Simulation summary

Within GGA-PBEsol, orthorhombic Zr5ScGeN2Te (Pmmn) is found to have an average volume per atom of 17.0 Å³ per atom.

Within r²SCAN, Ta3Ru8Al7 (Cmmm) is found to have an average volume per atom of 14.3 Å³ per atom.

Within r²SCAN, a (001)-oriented tetragonal AgNb surface (P4/nmm) is found to have a vacuum work function of 4.21 eV.

CsLaCo2Ni2As4 (P-4m2) was studied in r²SCAN, where its E_f equals -0.61 eV per atom.

monoclinic RuCoTe4 (P21/c) was studied in r²SCAN, where its net magnetic moment μ equals 0.16 μB per atom.

The (0001) surface of Ir2Si3Se3 (R-3) was studied in r2SCAN+rVV10, where its ionisation energy equals 5.58 eV.

Within HSE06, monoclinic HfGa8In2MnF36 (C2) is found to have a computed band gap of 3.77 eV.

Within RPBE, Sc4Hf2Ta4SnC8 (P2/m) (compare: mixture) is found to have a volume calculated with the RPBE functional of 14.55 Å³ per atom, an E_form (GGA-RPBE) of -0.663 eV per atom and a maximum atomic moment m_max at the RPBE level of 0.06 μB.

Within r²SCAN, triclinic Ac5Sb4F3 (P-1) is found to have a calculated density of 7.41 g/cm3, a formation energy ΔEcp relative to the most competing phases of 64 meV atom⁻¹ and a cohesive energy per atom of 5.01 eV per atom.

tetragonal Mg2PbO4 (P4122) was studied in r²SCAN, where its calculated density equals 6.20 g/cm3 and its cohesive energy per atom equals 4.62 eV per atom.

Within r²SCAN, hexagonal Mg35P (P-6m2) is found to have a calculated density of 1.84 g/cm3, a formation energy ΔEcp relative to the most competing phases of 60 meV atom⁻¹, a cohesive energy per atom of 1.76 eV per atom and a density of states at the Fermi level of 0.40 per eV per atom.

Within r²SCAN, red lead (Pb3O4) is found to have a net magnetic moment μ of 0.00 μB per atom.

Within r²SCAN, orthorhombic TlCdPd7NaB2 (Pmma) is found to have an average volume per atom of 15.3 Å³ per atom.

ZrMo3O8 (P-3m1) was studied in r²SCAN, where its calculated density equals 6.07 g/cm3, its formation energy ΔEcp relative to the most competing phases equals 46 meV atom⁻¹ and its cohesive energy per atom equals 6.25 eV per atom.

Within r2SCAN+U+rVV10, CsMoTcO7 (Cmc21) is found to have a net magnetic moment μ of 0.00 μB per atom.

Within r2SCAN+U+rVV10, monoclinic CuGeSiO5 (P21/c) is found to have an average volume per atom of 12.4 Å³ per atom.

Within r2SCAN+U, cubic OsCeRa2O6 (Fm-3m) is found to have a calculated density of 9.35 g/cm3 and a formation energy ΔEcp relative to the most competing phases of -51 meV atom⁻¹.

The (0001) surface of Al4SiCN4 (R3m) was studied in r²SCAN (remark: may be polar), where its γ_surf equals 3.43 J/m².

Within HSE06, R-Nb2O5 (C2/m) is found to have an average volume per atom of 13.9 Å³ per atom. As measured, it has a volume of 14.64 Å³/atom (diffraction).

a (102)-oriented tetragonal Cd2PCl surface (I-42d) was studied in r²SCAN, where its γ_surf equals 0.42 J/m².

Within r2SCAN+rVV10, a (102)-oriented orthorhombic NiBa2H4 surface (Pnma) (without spin polarization) (remark: may be polar) is found to have a γ_surf of 0.76 J/m².

Within PBE0, rhombohedral Hg3B2O6 (R-3c) is found to have an electronic band gap at the PBE0 level of 4.81 eV.

Within r2SCAN+rVV10, Cr2TiO8 (P-3m1) is found to have an average volume per atom of 13.2 Å³ per atom.

tetragonal Ti4MnSr3O12 (P42/nmc) was studied in r2SCAN+U, where its computed band gap equals 2.54 eV.